Simulation summary

When Sn in Imma (-1.5% (001) biaxial strain) is calculated with GGA-PBEsol, the V/N is 26.1 Å3/atom. Experimentally, unstrained Sn (I41/amd) has a volume of 27.05 Å³/atom (diffraction).
When rock-salt TaN is calculated with GGA-PBE, the V/N is 10.8 Å3/atom. When TaN (P6/mmm) is measured, the volume is 11.28 Å³/atom (diffraction).
We ran GGA-PBE on NaLaTi2S6 in P4/mmm and found that its V/N is 21.4 Å3/atom.
We ran PET-MAD-S 1.6 (machine-learned potential) on ordered ZnSe0.5Te0.5 in R3m (+2.4% (0001) biaxial strain) and found that its V/N is 26.5 Å3/atom.
When Ag3AuCl4 in P-43m is calculated with PBEsol+U, the V/N is 25.4 Å3/atom.
We ran vdW-DF-cx on LiLa4AgO8 in Cmmm and found that its V/N is 13.7 Å3/atom.
When Cd3SeTe2 in I-4m2 is calculated with GGA-PBEsol, the V/N is 32.1 Å3/atom.
We ran rev-vdW-DF2 on NbMoS4 in P-6m2 and found that its V/N is 18.8 Å3/atom.
We ran LDA on Hg2O in Pn-3m (at 1 GPa) and found that its V/N is 21.5 Å3/atom.
We ran GGA-PBEsol on MoNi in P4/mmm and found that its V/N is 12.7 Å3/atom.
When Cs2LiMnC6N6 in Fm-3m is calculated with GGA-PBE, the V/N is 19.3 Å3/atom. Experiment gives Cs2LiMnC6N6 (Fm-3m) a volume of 18.96 Å³/atom (diffraction).
We ran MACE-MPA-0 (machine-learned potential) on SrLa2HfO6 in P21/c and found that its V/N is 15.6 Å3/atom.
We ran PET-OMat-S (machine-learned potential) on MgFe2O4 in I4_1/amd (under uniaxial strain of -2.4% in the [100] direction) and found that its V/N is 11.0 Å3/atom. As measured, unstrained MgFe2O4 (P4122) has a volume of 9.98 Å³/atom (diffraction).
We ran PET-OMat-S (machine-learned potential) on YAlO3 in R-3c and found that its V/N is 10.4 Å3/atom. As measured, YAlO3 (P63/mmc) has a volume of 12.34 Å³/atom (diffraction).
When Sr2MgPb2O7 in P-42_1m is calculated with r²SCAN, the V/N is 17.4 Å3/atom.
When Pt4Pd in C2/m (+1% (001) biaxial strain) is calculated with EAM (force field), the V/N is 15.0 Å3/atom.